DFT results

S4TaW (P-3m1), +2.4% biaxial strain in the (0001) plane; PBE+D3(BJ); calculated band gap 0.00 eV
I3In (P21/c), +3% biaxial strain in the (001) plane, other dimensions held; DFT (LDA); calculated band gap 1.80 eV; vs lab value: I3In (P21/c): optical gap 2.71 eV (from a Tauc plot for indirect transitions, at an unstated temperature, by diffuse reflectance, on a powder)
Tl2O3 (R-3c); DFT (LDA); calculated band gap 0.00 eV; vs lab value: Tl2O3 (Ia-3): band gap 1.4 eV
GeO8Si3 (C2), -1.5% uniaxial strain along [010], other dimensions held; optB88-vdW; calculated band gap 4.79 eV
GeSi3 (P-4m2); HSE06@PBE; calculated band gap 0.89 eV
W4S5Te3 (Pm), at 2 GPa; HSE06@PBE (remark: doubtful: the step to a band edge, which was taken from another method's bands, may not hold here); calculated band gap 0.76 eV
Fe3Li3O8Pd (R-3m); DFT (r2SCAN); calculated band gap 0.70 eV
AlN2Sc (P3m1), on the lattice of GaAlN2; GW (G0W0 from PBE); calculated band gap 4.31 eV